Calculated properties

Q: What does DFT-PBEsol give for intermetallic V2Ni (space group Fmmm, #69) (-1% biaxial strain in the (010) plane) (remark: without LO-TO splitting)?
A: The maximum zone-center phonon frequency (no LO-TO splitting) is 300 cm^-1.

Q: What does DFT (LDA) give for ordered In0.6Al0.4As (space group R3m, #160) (at 2 GPa)?
A: The volume per atom is 24.7 Å³ per atom.

Task: estimate the SCAN result for In2GeO (space group I-42d, #122).
Answer: D(E) averaged from about 0.2 eV below to about 0.2 eV above EF 0.098 states/eV per atom

In experiments on unstrained C (Fd-3m), the volume is 5.67 Å³/atom (diffraction).
Q: What does MACE-MPA-0 (machine-learned potential) give for C (space group Fd-3m) (-1.2% uniaxial strain along [111])?
A: The volume per atom is 5.7 Å³ per atom.

Q: What does DFT-HSE06 give for ordered Mg0.5Zn0.5Se (space group P3m1, #156)?
A: The computed direct band gap is 2.755 eV.

Experiment gives ZnS (F-43m) a highest zone-centre phonon of 277 cm⁻¹ (Raman scattering at room temperature).
Task: estimate the MACE-MPA-0 (machine-learned potential) result for 8H-ZnS (remark: without LO-TO splitting).
Answer: maximum zone-center phonon frequency (no LO-TO splitting) 315 cm^-1

Q: What does MGGAC give for the manganese zinc silicide MnZnSi (space group I4/mmm, #139) (remark: doubtful)?
A: The magnetic moment is 0.26 μB/atom.

Task: estimate the MACE-MPA-0+D3(BJ) (machine-learned potential) result for ordered Cd0.2Hg0.2Zn0.6S0.6Te0.4 (space group Cm, #8).
Answer: ΔEf -0.51 eV atom⁻¹

Q: What does WC give for WC-type MoN (space group P-6m2)?
A: The D(E) averaged from about 0.2 eV below to about 0.2 eV above EF is 0.545 states/eV per atom and the mean Fermi velocity ⟨vF⟩ is 6.253 10⁵ m/s.

Task: estimate the DFT-HSE06 result for TiPdSi (space group Pnma).
Answer: computed VBM–CBM gap 0.00 eV

Q: What does AFQMC give for ordered AlSi0.5Ge0.5P (space group Cm, #8)?
A: The crystal binding energy relative to isolated atoms is 4.281 eV atom⁻¹.

Task: estimate the SevenNet-0 (machine-learned potential) result for ordered Sn0.5Si0.25Ge0.25O2 (space group I-4m2, #119).
Answer: volume per atom 11.5 Å³ per atom

Task: estimate the optB86b-vdW result for intermetallic AgZn3 (space group I4/mmm, #139) (on the lattice of PdZn3) (remark: doubtful).
Answer: mean Fermi velocity ⟨vF⟩ 10.91 10⁵ m/s

Q: What does DFT-r2SCAN give for Zn3Si2GeP6 (space group C2, #5)?
A: The me* is 0.22 m_0.

Task: estimate the DFT-r2SCAN result for ordered Hf1.5Zr0.5Pd (space group P4mm, #99).
Answer: cell parameter a 3.286 Å, unit cell dimension c 10.81 Å, calculated density 11.95 g/cm³, mean nearest-neighbor separation 2.874 Å and avg. distance from Zr to its 14 NNs 3.161 Å

Q: What does MS2 give for intermetallic ZrPdAuSn (space group F-43m, #216) (on the lattice of ZrPdCuSn) (remark: doubtful)?
A: The mean Fermi velocity ⟨vF⟩ is 7.037 10⁵ m/s.

Task: estimate the DFT-PBEsol result for the gold tin bismuth antimonide Au3Sn6Bi2Sb (space group C2/m, #12).
Answer: D(E) averaged from about 0.4 eV below to about 0.4 eV above EF 0.492 states/eV per atom, maximum zone-centre vibrational frequency of the computational cell 130.3 cm^-1 and excess enthalpy over a mechanical mixture of R-3m AuSn2Sb and R-3m AuSn2Bi 0.996 meV per atom

Task: estimate the r2SCAN+SOC result for Hf2MoSiC4 (space group P3m1, #156) (+2.25% uniaxial strain along [1-100], other dimensions held).
Answer: D(E) averaged from about 0.2 eV below to about 0.2 eV above EF 0.286 states/eV per atom

Q: What does DFT-r2SCAN give for intermetallic CaMgPb (space group Pnma, #62)?
A: The Debye temperature from elastic wave velocities is 260.9 K.

Task: estimate the DFT-HSE06 result for intermetallic Ir3Au (space group R-3m, #166) (remark: without LO-TO splitting).
Answer: maximum zone-center phonon frequency (no LO-TO splitting) 206 cm^-1

Task: estimate the DFT-PBEsol result for Sn2C3Si3 (space group R3m, #160).
Answer: ΔEf 1.13 eV atom⁻¹

Q: What does DFT-PBEsol give for the cobalt gallium germanide CoGaGe (space group F-43m, #216)?
A: The D(E) averaged from about 0.2 eV below to about 0.2 eV above EF is 0.643 states/eV per atom, the mean Fermi velocity ⟨vF⟩ is 5.933 10⁵ m/s, the Hill-averaged shear modulus GH is 44.94 GPa, the polycrystalline Young's modulus (Hill) is 121.8 GPa, the elastic tensor component C11 is 190.8 GPa and the elastic tensor component C12 is 114.2 GPa.

Task: estimate the vdW-DF3-opt2 result for intermetallic YPd2Al3 (space group P6/mmm, #191) (remark: without LO-TO splitting).
Answer: maximum zone-center phonon frequency (no LO-TO splitting) 453 cm^-1

Q: What does BEEF-vdW give for K2MgCdAs2 (space group P-4m2) (remark: without LO-TO splitting)?
A: The maximum zone-center phonon frequency (no LO-TO splitting) is 249 cm^-1.